Benchmark for Yb2Cu4As3 (P-62m)

Volume. In the lab it is 17.08 Å³/atom (diffraction). Calculations give 16.85 Å³/atom with r²SCAN.